Q: What does PBE give for VCrH (Cm) (+4.5% biaxial strain in the (001) plane)?
A: The a is 4.529 Å, the lattice constant b is 3.008 Å, the c-axis length is 4.202 Å, the ρ is 6.078 g cm⁻³, the average nearest-neighbor distance ⟨d$_{NN}$⟩ is 1.773 Å and the minimum first-shell distance around Cr is 1.746 Å.

Q: What does PBE give for monoclinic Cd$_4$SSe$_2$Te (Cm, No. 8) (under uniaxial strain of -1% in the [010] direction)?
A: The a is 14.59 Å, the lattice constant b is 4.357 Å, the c-axis length is 7.647 Å, the ρ is 5.321 g cm⁻³, the average nearest-neighbor distance ⟨d$_{NN}$⟩ is 2.642 Å and the minimum first-shell distance around Se is 2.673 Å.

Task: estimate the PBE result for hexagonal V$_4$CP$_2$ (P$\bar{6}$2m, No. 189).
Answer: a 9.562 Å, c-axis length 3.166 Å, ρ 5.519 g cm⁻³ and average nearest-neighbor distance ⟨d$_{NN}$⟩ 2.137 Å
As measured, it has a = 9.567, c = 3.166 Å (X-ray diffraction).

Q: What does r²SCAN give for orthorhombic KScHf$_2$O$_6$ (Amm2, No. 38)?
A: The a is 8.136 Å, the lattice constant b is 5.659 Å, the c-axis length is 5.919 Å, the ρ is 6.544 g cm⁻³ and the average nearest-neighbor distance ⟨d$_{NN}$⟩ is 2.085 Å.

Task: estimate the PBE+U result for NaMg4VO7 (P63mc).
Answer: a 6.163 Å and c-axis length 9.627 Å

Task: estimate the PBE result for trigonal GaAlAsSb (P3m1, No. 156) (-1% isotropic strain within the (0001) plane).
Answer: a 4.190 Å, c-axis length 6.994 Å, ρ 4.581 g cm⁻³, average nearest-neighbor distance ⟨d$_{NN}$⟩ 2.540 Å, minimum first-shell distance around Sb 2.625 Å and longest Sb–X distance (X = first-shell neighbor) 2.687 Å

Task: estimate the PBEsol result for ilmenite-type MnGeO$_3$.
Answer: a 5.021 Å, c-axis length 14.38 Å, ρ 5.573 g cm⁻³, average nearest-neighbor distance ⟨d$_{NN}$⟩ 1.928 Å, minimum first-shell distance around O 1.891 Å and longest O–X distance (X = first-shell neighbor) 2.074 Å
Measurements on it find a = 5.015, c = 14.324 Å (X-ray diffraction). Measurements on MnGeO3 (orthopyroxene, Pbca) find a density of 4.777 g/cm³ (calculated from lattice constants, X-ray diffraction).

Q: What does r²SCAN give for monoclinic Ba$_2$Sb$_2$O$_5$ (P2$_1$/c, No. 14) (+2% isotropic strain within the (001) plane)?
A: The a is 7.354 Å, the lattice constant b is 7.728 Å, the c-axis length is 5.847 Å, the ρ is 6.007 g cm⁻³, the average nearest-neighbor distance ⟨d$_{NN}$⟩ is 2.147 Å and the minimum first-shell distance around Sb is 1.966 Å.

Task: estimate the LDA result for YSc2AlN4 (P2/m).
Answer: a 5.464 Å, lattice constant b 3.157 Å, c-axis length 5.501 Å, ρ 4.872 g cm⁻³, average nearest-neighbor distance ⟨d$_{NN}$⟩ 2.196 Å and angle between the a and c axes of the conventional cell 109.9 degrees

Q: What does PBEsol give for trigonal MnFe$_2$Ni$_9$ (P$\bar{3}$m1, No. 164) (under uniaxial strain of -1.5% in the [11$\bar{2}$0] direction)?
A: The a is 4.945 Å, the c-axis length is 6.073 Å, the ρ is 9.066 g cm⁻³, the average nearest-neighbor distance ⟨d$_{NN}$⟩ is 2.431 Å, the minimum first-shell distance around Ni is 2.424 Å and the longest Ni–X distance (X = first-shell neighbor) is 2.486 Å.

Task: estimate the PBE result for cinnabar HgTe (remark: doubtful).
Answer: a 4.740 Å

Task: estimate the PBEsol result for tetragonal Pb$_4$SnSe$_5$ (I4/mmm, No. 139) (+1.2% isotropic strain within the (001) plane).
Answer: a 4.343 Å, c-axis length 30.33 Å, ρ 7.791 g cm⁻³, average nearest-neighbor distance ⟨d$_{NN}$⟩ 3.016 Å, minimum first-shell distance around Sn 2.979 Å and longest Sn–X distance (X = first-shell neighbor) 3.071 Å

Task: estimate the PBEsol result for M'-LuTaO4 (P2/c).
Answer: a 5.057 Å, lattice constant b 5.386 Å, c-axis length 5.230 Å, ρ 9.851 g cm⁻³, average nearest-neighbor distance ⟨d$_{NN}$⟩ 1.971 Å and angle between the a and c axes of the conventional cell 96.40 degrees
Measurements on LuTaO4 (P2/c) find a = 5.237, b = 5.424, c = 5.058 Å (M'-type fergusonite, P2/a, ceramic, P2/a setting, powder XRD, on the paper's own axes). Measurements on LuTaO4 (phase not stated) find a density of 9.75 g/cm³.

Task: estimate the PBEsol result for alumotantite (AlTaO$_4$) (-1% isotropic strain within the (001) plane).
Answer: a 4.430 Å, lattice constant b 11.19 Å, c-axis length 4.808 Å, ρ 7.582 g cm⁻³, average nearest-neighbor distance ⟨d$_{NN}$⟩ 1.888 Å and minimum first-shell distance around Al 1.878 Å
As measured, AlTaO4 (Pbcn) has a = 4.473, b = 11.308, c = 4.775 Å (diffraction, on the paper's own axes). As measured, unstrained AlTaO4 (alumotantite, Pbcn) has a density of 7.47 g/cm³.

Task: estimate the PBE result for hexagonal TaNbCN (P$\bar{6}$, No. 174) (under uniaxial strain of -2% in the [0001] direction).
Answer: a 5.304 Å, c-axis length 5.807 Å, ρ 10.56 g cm⁻³, average nearest-neighbor distance ⟨d$_{NN}$⟩ 2.108 Å, minimum first-shell distance around C 2.115 Å and longest C–X distance (X = first-shell neighbor) 2.166 Å

Q: What does PBE give for TaNb4CN4 (P3m1)?
A: The a is 2.977 Å, the c-axis length is 14.40 Å, the ρ is 9.328 g cm⁻³ and the average nearest-neighbor distance ⟨d$_{NN}$⟩ is 2.227 Å.